Calculated properties

At the MACE-MPA-0 (machine-learned potential) level, Al₈MnLa₂ in P4/mmm, tetragonal shows a softest optical mode frequency at q = 0 (negative if unstable) of 91.33 cm^-1.
At the AM05 level, GaZn₃N in Pm-3m, cubic (remark: without LO-TO splitting) shows an ω_max(Γ) of 458 cm^-1.
According to LDA, ordered Sc₀.₅In₀.₅N in P4/mmm, tetragonal (remark: doubtful) has a hole conductivity effective mass (directional harmonic mean) of 0.516 m_0.
According to SevenNet-0 (machine-learned potential), SnSrRb₂Br₆ in P2₁/c, monoclinic has a softest optical mode frequency at q = 0 (negative if unstable) of -52.74 cm^-1.
According to LDA, WPt in Pmma (-3% biaxial strain in the (100) plane, other dimensions held) has a density of electronic states g(E) within roughly 0.2 eV on either side of the Fermi level of 0.612 states/eV per atom, an average v_F of 4.333 10⁵ m/s, an E_strain of 77.07 meV/atom and an avg. in-plane stress (+ = tension) of -30.07 GPa.
According to optB88-vdW, ScB3N4 in Imm2 has a mean atomic volume of 10.7 Å³ per atom.
At the rigid-ion Morse (force field) level, Zn₂MgO₃ in P3m1, trigonal ((0001)-plane biaxial strain: +3%, cell clamped out of plane) shows an E_strain of 19.86 meV/atom and an avg. in-plane stress (+ = tension) of 8.379 GPa.
According to GGA-PBEsol, Fe4Co3Ni in Cmmm (-0.5% biaxial strain in the (001) plane) (remark: doubtful) has a cell parameter a of 5.770 Å, a b lattice parameter of 7.779 Å, a cell length c of 3.925 Å and a largest Fe–ligand distance in the first coordination shell of 2.950 Å.
According to PET-MAD-S 1.6 (machine-learned potential), ordered In₀.₄Ga₀.₂Al₀.₄As in R3m, rhombohedral has a softest optical mode frequency at q = 0 (negative if unstable) of 36.26 cm^-1.
At the GFN1-xTB (tight binding) level, carbon (C) in Fmmm, orthorhombic (uniaxial [100] strain of -1%) shows an E_strain of 2.888 meV/atom and a tension-positive uniaxial stress of -10.87 GPa.
According to HSE06@PBE, lithium thiogallate (LiGaS₂) in R3m, rhombohedral has a computed direct band gap of 1.709 eV. When LiGaS2 (orthorhombic Pna21) is measured, the band gap is 4.15 eV (single crystal, optical absorption).
At the r2SCAN+D4 level, CuGaInO₄ in R3m, rhombohedral (+1.5% [11-20] uniaxial strain, lateral dimensions fixed) shows a total magnetic moment per atom of 0.14 μB/atom.
According to CHGNet 0.3.0 (machine-learned potential), FeNi₃ in I4/mmm, tetragonal ((001)-plane biaxial strain: +2.4%, cell clamped out of plane) has an E_strain of 10.44 meV/atom and an avg. in-plane stress (+ = tension) of 6.390 GPa.
According to optB86b-vdW, a 2D slab of ordered W₀.₅Mo₀.₅SSe has an ionization potential (IP) of 5.65 eV.
At the GGA-PBE level, Fe₈Mn₂Y₅ in I4₁/a, tetragonal shows a cell parameter a of 11.47 Å and a cell length c of 7.252 Å.
At the r2SCAN+D3(BJ) level, PtSnSe₄ in P2/m, monoclinic (biaxial ε_∥ = +0.5%, (100) plane) shows a mean atomic volume of 23.7 Å³ per atom.